DFT results

- WSSe (P-3m1), sheet, 2 layers: PBE electron affinity 3.36 eV
- sodium yttrium sulfide (11$\bar{2}$0) (R$\bar{3}$m), 4.0 Å film: r2SCAN electron affinity 2.24 eV
- ZnCd$_3$Se$_4$ (I$\bar{4}$2m), isolated sheet, 5 layers: PBE+D3(BJ) electron affinity 4.82 eV
- CaCd$_2$As$_2$ (11$\bar{2}$0) (P$\bar{3}$m1), 6.7 Å film: HSE06@PBE electron affinity 4.01 eV
- Tl$_3$Br$_2$I (11$\bar{2}$0) (P$\bar{6}$m2), 9.1 Å film: WC electron affinity 2.85 eV
- LaOBiS$_2$ (P4/nmm), isolated sheet, 2 layers: HSE06@PBE electron affinity 4.40 eV
- chalcostibite CuSbS2 (Pnma), (100) surface, 6.0 Å film: r2SCAN+rVV10 electron affinity 4.80 eV [experimental value: CuSbS2 (Pnma): electron affinity 3.43 eV (XPS)]
- In$_2$AlGaSe$_2$Te$_2$ (Pm), isolated sheet, 1 layer: HSE06@PBE (remark: doubtful) electron affinity 4.20 eV
- boron phosphide, isolated sheet: PBE electron affinity 4.21 eV
- MgZn$_4$O$_5$ (1 1 0) (I4/mmm), 4.3 Å film: r2SCAN+D3(BJ)-ATM electron affinity 3.48 eV [experimental value: Zn0.8Mg0.2O (P63mc): electron affinity 3.7 eV (film, UPS and UV-vis Tauc gap)]
- MgO (Fm-3m), (001) surface, 8.5 Å film: HSE06 electron affinity 1.48 eV [experimental value: MgO (rocksalt, Fm-3m): electron affinity 0.85 eV (300 K)]
- LuScSbBi, (11$\bar{2}$0) surface slab, about 9 Å thick, with P for the outermost Bi: PBE electron affinity 3.94 eV
- sodium iodide (1 1 0) (Fm$\bar{3}$m), 11.3 Å film: r2SCAN electron affinity 1.93 eV [experimental value: NaI (Fm-3m): electron affinity 1.5 eV]
- SnP$_2$S$_6$ (R3), isolated sheet, 1 layer: PBE+D3(BJ) electron affinity 4.83 eV
- Ge2STe (Cm), (010) surface, 9.9 Å film: HSE06@PBE electron affinity 3.96 eV
- CdZnSe$_2$ (11$\bar{2}$0) (P3m1), 4.2 Å film: PBE electron affinity 3.64 eV
- alpha-PbO2-type SnO2 (Pbcn), (001) surface, 7.9 Å film: LDA electron affinity 6.95 eV [experimental value: SnO2 (P42/mnm): electron affinity 4.9 eV]
- zinc chloride (R$\bar{3}$m), isolated sheet, 4 layers: LDA electron affinity 4.01 eV
- 1T-SnSSe, isolated sheet, 4 layers: PBE+D3(BJ) (remark: doubtful) electron affinity 5.02 eV
- AgInTe2 (I-42d), (110) surface, 4.5 Å film: PBE electron affinity 3.91 eV
- MgZn$_2$O$_3$ (0 1 0) (Imm2), 14.7 Å film: HSE06 electron affinity 3.92 eV
- zinc germanium nitride (0 1 0) (P2$_1$/c), 15.9 Å film: PBEsol electron affinity 4.43 eV
- valentinite (antimony trioxide), (0 0 1) surface, 10.8 Å film: PBE electron affinity 3.11 eV
- portlandite CaH$_2$O$_2$, isolated sheet, 2 layers: HSE06@PBE electron affinity 0.90 eV